First-principles data

Formula, Space group, Case, Method, Average volume per atom [Å3/atom], measured
baddeleyite (zirconium oxide), -, -1.2% [100] uniaxial strain, SevenNet-l3i5 (machine-learned potential), 12.2, unstrained ZrO2 (P21/c): volume = 11.74 Å³/atom (diffraction)
rhombohedral BiLaO₃, R3c, 5 GPa, CHGNet 0.3.0 (machine-learned potential), 16.2, -